Computed values

[r2SCAN+U] Ag2MoO4 (Fd-3m): mean atomic volume = 14.4 Å³ per atom; vs experiment: volume = 14.45 Å³/atom (298 K, diffraction)
[HSE06 hybrid DFT] orthorhombic Sb2SrZn2 (No. 62): calculated bandgap = 0.61 eV; vs experiment: Sb2SrZn2 (P-3m1): band gap = 0.27 eV (polycrystal, thermal gap from the Seebeck maximum)
[r2SCAN meta-GGA] cubic AgBaNbO6Ti (No. 216), (210) surface plane: surface energy σ = 1.11 J m⁻²
[r2SCAN+U] rhombohedral FeO3Y (No. 161): ΔHf = -2.82 eV atom⁻¹
[HSE06 hybrid DFT] monoclinic Ga3N5SnZn (No. 4): calculated bandgap = 2.23 eV
[r2SCAN meta-GGA] tetragonal KLaLiO5Ta (No. 129): bulk modulus B0 = 78 GPa
[HSE06 hybrid DFT] NaMo2O4 (P-1): ΔHf = -1.90 eV atom⁻¹
[r2SCAN meta-GGA] CuZn2AlSe4 (I-42m), (101) surface: surface energy σ = 0.51 J m⁻²
[r2SCAN+U+rVV10] Ni6GeO8 (Cmmm): density = 6.45 g/cc
[r2SCAN meta-GGA] rhombohedral C2STa3 (No. 160): bulk modulus B0 = 267 GPa
[Boltzmann equation in PET-MAD, on a structure that the potential relaxed and DFT didn't] cubic CaO (No. 225), temperature: 300: coherence fraction κC/κL at 300 K (MLIP, BTE) = 0.53 %, relative weight of the four-phonon channel in the scattering of phonons that carry heat, from MLIP-based Boltzmann transport at 300 K = 11.4 %, cutoff MFP giving half of the total lattice thermal conductivity at 300 K by the BTE with a machine-learned force field = 28.8 nm, a-axis lattice thermal conductivity at 300 K (BTE, machine-learned potential) = 25.96 W/(m K), MLIP-BTE κl ∥ b at 300 K = 25.96 W/(m K), lattice thermal conductivity along the c axis at 300 K (BTE, MLIP) = 25.96 W/(m K); vs experiment: CaO (rock salt, Fm-3m): thermal conductivity = 29 W/(m K) (293 K)
[r2SCAN+U] infinite-layer FeO2Sr (No. 123): max. atomic moment = 3.38 μ_B, μ0M = 0.00 T, ferromagnetic stabilization energy relative to the lowest competing magnetic order = -130 meV per magnetic atom; vs experiment: ordered moment = 3.6 μB (for Fe, at 10 K, by neutron diffraction, on a powder)